Simulation summary

compound  symmetry  case  theory  remark  result  measured
KHSeO3  P-1, triclinic  -  PBEsol  doubtful  mh* (harmonic average over directions) 2.846 m_e  -
HfZrSnSe6  P3m1  -  MACE-MPA-0 (machine-learned potential)  doubtful: it relaxed to a cell whose proportions differ from the given one's by over 8%  C44 13.43 GPa; Hill-averaged Poisson ratio 0.324; longitudinal sound velocity vl (polycrystalline) 3.554 km s⁻¹; vt (polycrystal) 1.812 km s⁻¹; ΘD (elastic) 205.1 K  -
Lu2RuIr  Fm-3m, cubic  -  MACE-MPA-0 (machine-learned potential)  -  atomic volume 18.5 Å³ per atom  -
Ni8AuCoSn2  P3m1  -  PBEsol  -  ρ 10.75 g/cm3; mean nearest-neighbour distance 2.506 Å; cell parameter a 4.117 Å; c 10.13 Å; average nearest-neighbor distance at the 8-coordinate Co site 2.517 Å  -
C6F8O4  P-1, triclinic  uniaxial strain ε = -3% along [100]  HSE06+D3  -  calculated minimum vertical band gap 4.575 eV  -
NiSiP2  Ima2, orthorhombic  -  r2SCAN  -  average DOS within approximately ±0.4 eV of the Fermi level 0.463 states/eV per atom; ΔE relative to the P-4m2 configuration 38.92 meV atom⁻¹  -
MgPd5Sn  P4/mmm, tetragonal  -  r2SCAN  -  formation energy from the elements -0.47 eV per atom  -
CAtN  R3m  on the lattice of CIN  HSE06+D3  -  calculated energy gap 5.04 eV  -
KCdFBrCl  P1, triclinic  -  PBEsol  -  effective mass of electrons 0.44 m_e  -
IBr3  P-1, triclinic  -  TASK  -  calculated energy gap 2.01 eV  -
Au4SnSb  P4mm, tetragonal  -  OFR2  -  formation energy from the elements -0.02 eV per atom  -
Li3VO4  P2/c, monoclinic  -  PBEsol  -  calculated minimum vertical band gap 2.263 eV  Li3VO4 (Pmn21): optical gap = 3.87 eV (single crystal, UV-visible transmission edge)
KNaAl2Ge2  P4mm, tetragonal  -  PET-OMAD-S (machine-learned potential)  -  compression modulus 24 GPa  -
AuPd3  Cmmm, orthorhombic  pressurized to 6 GPa  OFR2  -  atomic volume 14.8 Å³ per atom  -
Sc10CoRu  P-1, triclinic  -  HSE06  -  spin polarisation near the Fermi level 22.15 %; largest on-site spin moment 1.733 μ_B  -
ordered Sn0.5Ge0.5C5  P3m1, trigonal  -  MS0  -  average DOS within approximately ±0.4 eV of the Fermi level 0.122 states/eV per atom  -